Computed values

At the PET-MAD-S 1.6 (machine-learned potential) level, monoclinic RhPd₃La₄ (space group Cm, monoclinic) (Cc-ordered) shows a bulk modulus of 58 GPa.
At the PBEsol level, tetragonal MoW₄Ge₃ (space group I4/mcm, tetragonal) (remark: without LO-TO splitting) shows a top optical phonon of 332 cm⁻¹.
According to r2SCAN+D3(BJ), monoclinic C₈H₈I₄ (space group P2₁/c, monoclinic) (uniaxial [010] strain of +3%) has a lattice constant a of 6.803 Å, a lattice constant b of 13.53 Å, a lattice constant c of 8.497 Å, a density of 3.273 g/cm³, a mean distance to the nearest neighbour of 1.345 Å and a shortest distance from I to its first shell of neighbours of 2.107 Å.
According to r²SCAN, tetragonal AgPt₆Sc (space group P4/mmm, tetragonal) has an energy of formation of -0.57 eV per atom.
At the GW (G0W0 from PBEsol) level, tetragonal ZrSc₂SrO₆ (space group P4/mmm, tetragonal) shows a calculated smallest direct gap of 2.511 eV.
At the r2SCAN+rVV10 level, tetragonal PtCoBa₂N (space group P4/mmm, tetragonal) (pressure: 4 GPa) (remark: doubtful: the average over energy may be far from the value at the Fermi level itself, and can even change the other way) shows a density of states within about 0.4 eV of the Fermi level of 0.312 states/eV per atom.
According to optB88-vdW, Cs2CdSnTeSe3 (space group Cm) has a mean electron mass of 0.26 electron masses.
According to TM, Ti4WC4N (space group R-3m) has a density of states within about 0.2 eV of the Fermi level of 0.338 states/eV per atom.
At the PBEsol level, tetragonal ordered ZnSe₀.₂Te₀.₈ (space group I-4, tetragonal) shows a bulk modulus of 53 GPa.
At the MVS level, orthorhombic SnFeAgSe₄ (space group Imma, orthorhombic) shows a density of states within about 0.4 eV of the Fermi level of 0.572 states/eV per atom, a spin polarisation near the Fermi level of -19.49 % and a largest spin moment on one atom of 3.051 μB.
At the PBEsol level, orthorhombic PdIrSr (space group Imma, orthorhombic) shows a density of states within about 0.2 eV of the Fermi level of 0.573 states/eV per atom, a shear modulus (Hill average) of 56.38 GPa, a Young's modulus (Hill average) of 147.6 GPa, a Poisson's ratio (Hill average) of 0.309, a longitudinal speed of sound in a polycrystal of 4.258 km/s and a transverse speed of sound in a polycrystal of 2.239 km/s.
At the rev-vdW-DF2 level, tetragonal SnSe (space group I4/mmm, tetragonal) shows a density of states within about 0.2 eV of the Fermi level of 0.076 states/eV per atom.
According to r2SCAN+rVV10, alpha-MoB₂ has a volume of 8.7 Å³ per atom. Experiment gives it a volume of 8.36 Å³/atom (diffraction).
At the PBEsol level, monoclinic Mo₃Sr₂O₈ (space group C2/m, monoclinic) shows a refractive index at 589 nm of 2.113, a refractive index at 193 nm of 2.578 and an extinction coefficient at 193 nm of 0.904.
According to PBEsol, trigonal CoZnNaH₆ (space group P312, trigonal) has a bulk modulus of 43 GPa.
According to HSE06@PBE, CaCdZn2O4 (space group P3m1) has a calculated smallest direct gap of 2.268 eV.